Within GGA-PBE, CoRuSi$_{4}$ [R$\bar{3}$m] is found to have a lattice constant a of 3.749 angstrom, a lattice parameter c of 20.65 angstrom, a ρ$_{calc}$ of 5.398 g/cc and an average nearest-neighbour interatomic distance of 2.325 angstrom.
Within GGA-PBEsol, Cu$_{3}$Ru [P4/mmm] is found to have a lattice constant a of 2.532 angstrom, a lattice parameter c of 7.468 angstrom, a ρ$_{calc}$ of 10.12 g/cc, an average nearest-neighbour interatomic distance of 2.532 angstrom, a min. Cu–1NN distance of 2.532 angstrom and a maximum first-shell bond length around copper of 2.641 angstrom.
Within GGA-PBE, Ba2YNbO6 [Fm-3m] (-0.5% biaxial strain in the (111) plane) is found to have a lattice constant a of 8.492 angstrom, a ρ$_{calc}$ of 5.993 g/cc, an average nearest-neighbour interatomic distance of 2.227 angstrom, a min. Nb–1NN distance of 2.005 angstrom, a maximum first-shell bond length around niobium of 2.005 angstrom and a lattice strain Δd/d$_{0}$ of the (111) planes of 0.427 %. Experiment gives unstrained Ba2YNbO6 (Fm-3m) a = 8.432 Å (diffraction). Experiment gives unstrained Ba2YNbO6 (Fm-3m) a density of 6.11 g/cm³.
Within GGA-PBE, CdTe$_{3}$Zn$_{2}$ [P3m1] is found to have a lattice constant a of 4.469 angstrom, a lattice parameter c of 11.01 angstrom, a ρ$_{calc}$ of 5.457 g/cc and an average nearest-neighbour interatomic distance of 2.705 angstrom.
B2NP [P3m1] was studied in GGA-PBEsol, where its lattice constant a equals 2.883 angstrom, its lattice parameter c equals 14.37 angstrom, its ρ$_{calc}$ equals 3.206 g/cc and its average nearest-neighbour interatomic distance equals 1.691 angstrom.
B27-titanium monoboride was studied in GGA-PBE, where its lattice constant a equals 6.113 angstrom, its cell parameter along the b axis equals 3.052 angstrom, its lattice parameter c equals 4.568 angstrom, its ρ$_{calc}$ equals 4.573 g/cc, its average nearest-neighbour interatomic distance equals 2.082 angstrom and its min. Ti–1NN distance equals 2.354 angstrom. In experiments on TiB (Pnma), a = 6.12, b = 3.06, c = 4.56 Å (diffraction, on the paper's own axes) and the density is 4.565 g/cm³ (X-ray density).
Al$_{6}$InN$_{8}$Sc [R$\bar{3}$m] (+2% (0001) biaxial strain) was studied in GGA-PBE, where its lattice constant a equals 3.038 angstrom, its lattice parameter c equals 58.38 angstrom, its ρ$_{calc}$ equals 4.631 g/cc, its average nearest-neighbour interatomic distance equals 2.111 angstrom, its min. Al–1NN distance equals 2.074 angstrom and its maximum first-shell bond length around aluminum equals 2.109 angstrom.
HfN$_{2}$Ti [P$\bar{6}$m2] (-2% (11$\bar{2}$0) biaxial strain) was studied in GGA-PBEsol, where its lattice constant a equals 2.993 angstrom, its lattice parameter c equals 5.117 angstrom, its ρ$_{calc}$ equals 10.48 g/cc, its average nearest-neighbour interatomic distance equals 2.121 angstrom, its min. Hf–1NN distance equals 2.176 angstrom and its maximum first-shell bond length around hafnium equals 2.201 angstrom.
Within r²SCAN, Au [Fm-3m] is found to have a lattice constant a of 4.127 angstrom, a ρ$_{calc}$ of 18.62 g/cc and an average nearest-neighbour interatomic distance of 2.918 angstrom. As measured, it has a = 4.079 Å (298 K) and a density of 19.29 g/cm³ (fcc, 273 K).
barium iron niobate (Ba$_{2}$FeNbO$_{6}$) [P4/mmm] (-1.6% (110) biaxial strain) was studied in GGA-PBEsol, where its lattice constant a equals 3.979 angstrom, its lattice parameter c equals 8.110 angstrom, its ρ$_{calc}$ equals 6.720 g/cc, its average nearest-neighbour interatomic distance equals 2.125 angstrom, its min. Ba–1NN distance equals 2.728 angstrom and its maximum first-shell bond length around barium equals 2.957 angstrom.
CCu$_{3}$Se [Pmmm] (uniaxial strain ∥ [100]: +1.5%) was studied in GGA-PBE, where its lattice constant a equals 2.832 angstrom, its cell parameter along the b axis equals 3.834 angstrom, its lattice parameter c equals 6.461 angstrom, its ρ$_{calc}$ equals 6.665 g/cc, its average nearest-neighbour interatomic distance equals 2.096 angstrom and its min. Cu–1NN distance equals 1.917 angstrom.
tetragonal WSi2 [I4/mmm] was studied in GGA-PBEsol, where its lattice constant a equals 3.202 angstrom, its lattice parameter c equals 7.814 angstrom, its ρ$_{calc}$ equals 9.950 g/cc, its average nearest-neighbour interatomic distance equals 2.594 angstrom, its min. W–1NN distance equals 2.607 angstrom and its maximum first-shell bond length around tungsten equals 2.614 angstrom. When it is measured, a = 3.211 Å and the density is 9.9 g/cm³ (C11b).
Ni$_{2}$O$_{4}$PdPt [C2/m] (+1.2% (100) biaxial strain) was studied in LDA, where its lattice constant a equals 11.83 angstrom, its cell parameter along the b axis equals 2.846 angstrom, its lattice parameter c equals 4.959 angstrom, its ρ$_{calc}$ equals 9.702 g/cc, its average nearest-neighbour interatomic distance equals 1.921 angstrom and its min. Pd–1NN distance equals 1.964 angstrom.
tungsten trisulfide (WS$_{3}$) [P4/nmm] (1 GPa) was studied in PBE+D3(BJ), where its lattice constant a equals 6.289 angstrom, its lattice parameter c equals 5.518 angstrom, its ρ$_{calc}$ equals 4.261 g/cc, its average nearest-neighbour interatomic distance equals 2.213 angstrom, its min. S–1NN distance equals 2.122 angstrom and its maximum first-shell bond length around sulfur equals 2.303 angstrom.
Within r²SCAN, tantalum(V) nitride (Ta$_{3}$N$_{5}$) [Imm2] (-1.5% (001) biaxial strain) is found to have a lattice constant a of 3.377 angstrom, a cell parameter along the b axis of 10.47 angstrom, a lattice parameter c of 5.096 angstrom, a ρ$_{calc}$ of 11.29 g/cc, an average nearest-neighbour interatomic distance of 2.011 angstrom and a min. N–1NN distance of 1.979 angstrom. When unstrained Ta3N5 (Ti3O5 type, C2/m) is measured, the density is 10.04 g/cm³ (calculated from lattice constants, electron diffraction).
Within PBE+D3(BJ), ClInLiP [R3m] (2 GPa) is found to have a lattice constant a of 3.939 angstrom, a lattice parameter c of 18.11 angstrom, a ρ$_{calc}$ of 3.852 g/cc, an average nearest-neighbour interatomic distance of 2.489 angstrom, a min. Cl–1NN distance of 2.505 angstrom and a maximum first-shell bond length around chlorine of 2.505 angstrom.